DFT results

RPBE gives Ti$_2$NbO$_6$ [#162] (compare: mixture) a V$_{RPBE}$ of 11.10 Å³/atom, an energy of formation E$_f$ at the RPBE level of -2.634 eV per atom and a maximum local magnetic moment (RPBE) of 0.24 μB.

RPBE gives ZrIrZn [Cmcm] (compare: mixture) a V$_{RPBE}$ of 17.68 Å³/atom and an energy of formation E$_f$ at the RPBE level of -0.724 eV per atom.

As measured, Ta (Im-3m) has a volume of 18.01 Å³/atom (diffraction). RPBE gives Ta [#229] (compare: structure) a V$_{RPBE}$ of 18.61 Å³/atom and an energy of formation E$_f$ at the RPBE level of 0.000 eV per atom.

Experimentally, LaRu2 (Fd-3m) has a volume of 19.10 Å³/atom (diffraction). RPBE predicts that cubic Laves phase LaRu$_2$ (compare: mixture) has a V$_{RPBE}$ of 19.52 Å³/atom, an energy of formation E$_f$ at the RPBE level of -0.089 eV per atom and a maximum local magnetic moment (RPBE) of 0.00 μB.

As measured, Bi2Fe4O9 (Pbam) has a volume of 13.34 Å³/atom (diffraction). RPBE predicts that Bi$_2$Fe$_4$O$_9$ [#55] (compare: mixture) has a V$_{RPBE}$ of 14.59 Å³/atom, an energy of formation E$_f$ at the RPBE level of -1.160 eV per atom and a maximum local magnetic moment (RPBE) of 3.63 μB.

Measurements on FeSi (P213) find a formation enthalpy of -76.9 kJ/mol (298 K). RPBE predicts that naquite (FeSi) (compare: elements) has a V$_{RPBE}$ of 11.20 Å³/atom, an energy of formation E$_f$ at the RPBE level of -0.443 eV per atom and a maximum local magnetic moment (RPBE) of 0.00 μB.

RPBE gives Sr$_{16}$Ge$_7$O$_{28}$(CO$_4$) [#1] (compare: mixture) a V$_{RPBE}$ of 15.74 Å³/atom and an energy of formation E$_f$ at the RPBE level of -2.304 eV per atom.

RPBE gives η-Hf3N2 [R-3m] (compare: mixture) a V$_{RPBE}$ of 14.31 Å³/atom and an energy of formation E$_f$ at the RPBE level of -1.260 eV per atom.

RPBE gives ordered Hf$_{0.5}$Zr$_{2.5}$C$_2$ [#12] (compare: mixture) a V$_{RPBE}$ of 15.80 Å³/atom and an energy of formation E$_f$ at the RPBE level of -0.696 eV per atom.

RPBE gives Ca$_4$Ag$_3$Zn [#25] (compare: elements) a V$_{RPBE}$ of 28.59 Å³/atom and an energy of formation E$_f$ at the RPBE level of -0.314 eV per atom.

RPBE predicts that Ni3Ga7 [Im-3m] (compare: structure) has a V$_{RPBE}$ of 15.71 Å³/atom and an energy of formation E$_f$ at the RPBE level of -0.307 eV per atom.

RPBE gives ScNi$_4$Ge$_2$ [#136] (compare: elements) a V$_{RPBE}$ of 13.97 Å³/atom and an energy of formation E$_f$ at the RPBE level of -0.475 eV per atom.